Computed values

Compound & Space group & Case & Theory & Remark & Result & experimental value \\
\hline
C$_2$F$_6$Se & P2$_1$/m & 3 GPa & B3LYP & - & calculated smallest direct gap 4.625 eV & - \\
ScPbIO$_6$ & P312 & - & GW (G0W0 from HSE06) & - & calculated smallest direct gap 4.610 eV & - \\
BaAs$_2$Cl$_8$ & C2/m & - & r²SCAN+D3(BJ) & - & calculated smallest direct gap 3.252 eV & - \\
Sb2AsS2 & C2/m & - & HSEsol & - & calculated smallest direct gap 0.796 eV & - \\
B-type Sc$_2$O$_3$ & - & 1.5 GPa & hybrid DFT (HSE06) & - & calculated smallest direct gap 5.580 eV & Sc2O3 (cubic, Ia-3) at ambient pressure: band gap = 6.0 eV \\
chalcopyrite CuGaTe$_2$ & I$\bar{4}$2d & under uniaxial strain of +3% in the [100] direction, other dimensions fixed & optB88-vdW & - & calculated smallest direct gap 0.207 eV & unstrained CuGaTe2 (chalcopyrite, I-42d): band gap = 1.23 eV \\
TiSeO$_5$ & C2/c & - & hybrid DFT (HSE06) & - & calculated smallest direct gap 3.765 eV & - \\
double perovskite NaLa$_2$TaO$_6$ & - & biaxially strained by +1.6% in the (100) plane & hybrid DFT (HSE06) & - & calculated smallest direct gap 5.763 eV & - \\
CuAlS$_2$ & R$\bar{3}$m & - & v2-sregTM & - & calculated smallest direct gap 2.073 eV & CuAlS2 (I-42d): band gap = 3.49 eV (300 K, optical) \\
BaSeP$_2$O$_8$ & C2/m & (001) plane strained biaxially by -4.5%, remaining dimensions unchanged & BEEF-vdW & - & calculated smallest direct gap 3.117 eV & - \\
MgGeO$_2$ & I4mm & - & HSE06+D3(BJ) & - & calculated smallest direct gap 2.969 eV & - \\
CsLiTeBr$_4$Cl$_2$ & C2 & 2 GPa & evGW0@r²SCAN & - & calculated smallest direct gap 4.519 eV & - \\
Hf$_2$ZrGeO$_8$ & P$\bar{4}$2m & - & DFT (r2SCAN) & - & calculated smallest direct gap 4.504 eV & - \\
Cs2PdS2 & Cmc21 & - & DFT-PBEsol & - & calculated smallest direct gap 1.347 eV & - \\
RbKGeF$_6$ & P312 & - & PBEsol+D3(BJ) & - & calculated smallest direct gap 6.007 eV & - \\
C$_{13}$H$_6$F$_4$O$_4$Se & P2$_1$2$_1$2$_1$ & - & DFT (LDA) & - & calculated smallest direct gap 2.248 eV & - \\
Ga$_3$BP$_2$Sb$_2$ & Cm & - & hybrid DFT (HSE06) & doubtful & calculated smallest direct gap 0.356 eV & - \\
In$_2$Se$_5$ & Cc & [100] axis strained uniaxially by -1% & HSE06+D3(BJ) & - & calculated smallest direct gap 2.046 eV & - \\
MoTe$_2$ & P$\bar{6}$m2 & 2 GPa & GW (G0W0 from PBEsol) & - & calculated smallest direct gap 1.367 eV; median energy of the optical transitions 3.578 eV & MoTe2 (P63/mmc) at ambient pressure: smallest direct gap = 1.06 eV (spectroscopic ellipsometry) \\
Rb2TeSeS4 & P1 & - & hybrid DFT (HSE06) & - & calculated smallest direct gap 2.092 eV & - \\
PbSnS$_2$ & P2$_1$/m & - & AK13 & - & calculated smallest direct gap 1.480 eV & - \\
MgCd$_6$ZnS$_8$ & P$\bar{4}$2m & 2 GPa & GW (G0W0 from r²SCAN) & - & calculated smallest direct gap 2.735 eV & - \\
La$_2$Hf$_2$O$_5$Se$_2$ & I4/mmm & biaxially strained by +0.75% in the (001) plane & hybrid DFT (HSE06) & - & calculated smallest direct gap 2.897 eV & - \\
MgCd$_5$Se$_2$Te$_4$ & P3m1 & - & HSEsol & - & calculated smallest direct gap 1.240 eV & - \\
LuSeO$_3$F & P$\bar{1}$ & - & DFT-PBEsol & - & calculated smallest direct gap 4.035 eV & - \\
InGa5Te3Se3 & Cm & - & AK13 & - & calculated smallest direct gap 1.834 eV & - \\
CaAgTeF & P4/nmm & +0.5% uniaxial strain along [001] & DD-r²SCANH & - & calculated smallest direct gap 2.546 eV & - \\
Rb$_2$Ag$_2$SnSe$_4$ & C222 & - & revTPSS & - & calculated smallest direct gap 1.097 eV & - \\
BaSrAg$_2$O$_8$ & P1 & - & DFT-PBEsol & - & calculated smallest direct gap 1.041 eV & - \\
MgCd$_4$Zn$_3$S$_8$ & P3m1 & - & CAM-B3LYP & - & calculated smallest direct gap 5.152 eV & - \\
rhombohedral KNbO$_3$ & - & biaxially strained by -4.5% in the (11$\bar{2}$0) plane & hybrid DFT (HSE06) & - & calculated smallest direct gap 4.539 eV; energy relative to the unstrained cell 48.79 meV/atom; mean in-plane stress, positive in tension -15.62 GPa & - \\
C$_{15}$H$_{10}$O$_2$ & P$\bar{1}$ & - & HSE06+D3(BJ) & - & calculated smallest direct gap 2.532 eV & - \\